Calculated properties

crystal & symmetry & experiment & functional & result \\
\hline
orthorhombic FePrO$_{3}$ & - & a = 3.887 Å (perovskite, cubic or pseudocubic cell, on the paper's own axes) & PBE+U & lattice constant a 5.669 Å; lattice constant b 7.876 Å; lattice constant c 5.523 Å \\
Li3Al2 & R-3m & a = 4.508, c = 14.259 Å & DFT (r2SCAN) & lattice constant a 4.438 Å; density 1.546 g/cm³; mean distance to the nearest neighbour 2.720 Å \\
SiGe & Cm & - & DFT (PBEsol) & lattice constant a 13.03 Å; lattice constant b 3.931 Å; lattice constant c 5.554 Å; density 3.899 g/cm³; mean distance to the nearest neighbour 2.382 Å; β of the conventional cell 115.2 ° \\
ZnPdEu & Pnma & - & PBE+U & lattice constant a 7.440 Å; lattice constant b 4.562 Å; lattice constant c 7.859 Å \\